Crystal & Symmetry & System & Method & Result & lab value \\
\hline
PdAs (palladium arsenide) & P63/mmc & - & r2SCAN & magnetic moment 0.00 μ_B/atom & - \\
LaPtSb (lanthanum platinum antimonide) & F-43m & - & r2SCAN & cell volume per atom 26.6 A^3/atom & - \\
Sc6Ni7Ga16 & Fm-3m & - & r2SCAN & E_f -0.55 eV per atom & - \\
LiBa4Ge2ON5 & P-1 & - & r2SCAN & density 5.48 g/cc; decomposition energy (negative if stable) 29 meV atom⁻¹; E_coh 4.39 eV per atom & - \\
Ag3CuO4 (silver copper oxide) & C2/c & - & r2SCAN+U & magnetic moment 0.00 μ_B/atom & - \\
patronite VS4 & - & (10-1) facet & r2SCAN+rVV10 & surface formation energy 0.18 J/m² & - \\
koechlinite (Bi2MoO6) & - & - & r2SCAN+U & calculated bandgap 2.46 eV & band gap 2.56 eV (orthorhombic Aurivillius, powder, UV-vis diffuse reflectance) \\
Cu2HgTiS4 (copper mercury titanium sulfide) & P-42m & temperature: 300 & Boltzmann equation in r2SCAN & κ_l,avg (300 K, phonon BTE, r2SCAN) 1.11 W/mK; κ_lat along the lowest-conductivity axis (T = 300 K, r²SCAN) 0.98 W/mK; r2SCAN anisotropy ratio (max/min) of the lattice thermal conductivity κ_L at 300 K 1.2; mean relative phonon linewidth at 300 K (r2SCAN) 5.0 %; fraction of the phonon thermal conductivity carried by interband tunneling at 300 K (r2SCAN BTE) 8.05 % & - \\
BeCP2 & I-42d & - & G₀W₀@r2SCAN & calculated minimum direct band gap (G0W0+SOC) 2.34 eV; calculated G₀W₀+SOC gap difference E_g(direct) − E_g(fundamental) 0.20 eV & - \\
Ni-Be compound Ni2Be & I4/mmm & - & r2SCAN & bulk elastic modulus 205 GPa & - \\
cinnabar-type HgSe & P3221 & - & r2SCAN+D4 & density 8.68 g/cc; decomposition energy (negative if stable) -157 meV atom⁻¹ & HgSe (sphalerite, F-43m): density 8.239 g/cm³ (298 K, X-ray density) \\
TaV3O10 (tantalum vanadium oxide) & P1 & gap: G0W0, wavelength: 248, period: 100, width: 30, height: 150 & Meep, on r2SCAN+U with the gap of G₀W₀@r2SCAN & extinction ratio of the wire-grid polariser at a wavelength of 248 nm 48.0 dB; wire grid polarizer transmission (248 nm) 41 % & - \\